Calculated properties

PET-OMat-S (machine-learned potential) predicts that FeNi₃ (space group Pmmm) has a V/N of 11.0 A^3/atom. Experimentally, FeNi3 (Pm-3m) has a volume of 11.14 Å³/atom (diffraction).
MACE-MPA-0 (machine-learned potential) predicts that Br₁₀K₃ORe₂ (space group I4/mmm) (-1% uniaxial strain along [001]) has a V/N of 33.3 A^3/atom.
DFT-PBEsol gives As₂CdSn (space group R3̄m) a V/N of 22.3 A^3/atom.
EAM (force field) gives CoPtCu (space group P3m1) a V/N of 12.4 A^3/atom.
DFT-PBEsol predicts that CoMnOsSi (space group F4̄3m) has a V/N of 11.9 A^3/atom.
GFN1-xTB (tight binding) gives ordered W₀.₅Mo₀.₅Se₂ (space group P6̄m2) (remark: doubtful: it relaxed to a cell whose proportions differ from the given one's by over 8%) a V/N of 19.3 A^3/atom.
DFT-r2SCAN predicts that Y2HfGeO7 (space group Cm) has a V/N of 12.4 A^3/atom.
SevenNet-0 (machine-learned potential) gives O₆Sn₅Zn (space group P3̄m1) a V/N of 15.4 A^3/atom.
PET-MAD-S 1.6 (machine-learned potential) predicts that BC₂N (space group Pmm2) has a V/N of 5.9 A^3/atom.
DFT-PBE predicts that La₃LuO₆ (space group R3̄) has a V/N of 17.3 A^3/atom.
DFT-PBEsol gives Ruddlesden–Popper Li₂Nb₂O₇Sr (space group I4/mmm) (+1% biaxial strain in the (001) plane) a V/N of 11.8 A^3/atom. Experimentally, unstrained Li2Nb2O7Sr (I4/mmm) has a volume of 11.76 Å³/atom (diffraction).
DFT (LDA) gives ordered In₀.₅Ga₀.₅N (space group P4̄m2) a V/N of 13.1 A^3/atom.
vdW-DF-cx predicts that CPbSi₆ (space group P1) has a V/N of 19.1 A^3/atom.
PBE+D3(BJ) predicts that ordered InSe₀.₇₅S₀.₂₅ (space group P3m1) (+1.5% biaxial strain in the (0001) plane) has a V/N of 29.0 A^3/atom.
DFT-PBE gives Pb3HfF10 (space group Pmmm) a V/N of 14.5 A^3/atom.
PET-MAD-S 1.6 (machine-learned potential) predicts that ordered Si₀.₅Ge₀.₅ (space group Ama2) (+0.8% uniaxial strain along [100]) has a V/N of 21.5 A^3/atom.
DFT (LDA) predicts that antiperovskite BInSc₃ (space group Pm3̄m) has a V/N of 19.2 A^3/atom. In experiments on it, the volume is 18.96 Å³/atom (diffraction).
DFT-r2SCAN predicts that ordered Sn₀.₂₅Ge₀.₅₆₂₅Si₀.₁₈₇₅ (space group P3m1) has a V/N of 25.2 A^3/atom.
PET-OMat-S (machine-learned potential) gives CdGeMgO₆Si (space group R3) a V/N of 9.8 A^3/atom.
DFT-PBEsol predicts that BaO₃Ti (space group Amm2) has a V/N of 12.8 A^3/atom. As measured, BaO3Ti (Amm2) has a volume of 12.87 Å³/atom (diffraction).
GFN1-xTB (tight binding) predicts that ordered Sn₀.₁₂₅Si₀.₈₇₅ (space group R3) (-3% biaxial strain in the (11-20) plane) has a V/N of 19.8 A^3/atom.
DFT-PBEsol gives O₅SbTa (space group Pm) a V/N of 13.8 A^3/atom.
DFT-PBE predicts that HfO₈SiSn₂ (space group Cmm2) has a V/N of 11.5 A^3/atom.
DFT-PBEsol predicts that ordered AlAs₀.₅P₀.₅ (space group Imm2) has a V/N of 17.1 A^3/atom.
rigid-ion Morse (force field) predicts that Ba₂O₆SnTi (space group P4/mmm) has a V/N of 13.4 A^3/atom.
PET-MAD-S 1.6 (machine-learned potential) predicts that Al₃AsP₂ (space group Imm2) has a V/N of 21.3 A^3/atom.
MACE-MPA-0 (machine-learned potential) gives CoNi (space group Pm-3m) a V/N of 11.1 A^3/atom.
DFT-PBEsol gives VTiCN (space group P4/mmm) (+1% uniaxial strain along [001]) a V/N of 9.2 A^3/atom.
PET-OMat-S (machine-learned potential) predicts that Mg₃NZn (space group Pm3̄m) has a V/N of 15.7 A^3/atom.
DFT-PBEsol predicts that ordered Cd₀.₁Zn₀.₉ (space group Amm2) (+1.5% biaxial strain in the (001) plane) has a V/N of 14.9 A^3/atom.
MACE-MPA-0 (machine-learned potential) predicts that AgLiNbO₆Ta (space group R3) (+1% uniaxial strain along [0001]) has a V/N of 12.1 A^3/atom.
PBE+D3(BJ) gives Al₄SSeTe₂ (space group P3m1) a V/N of 26.6 A^3/atom.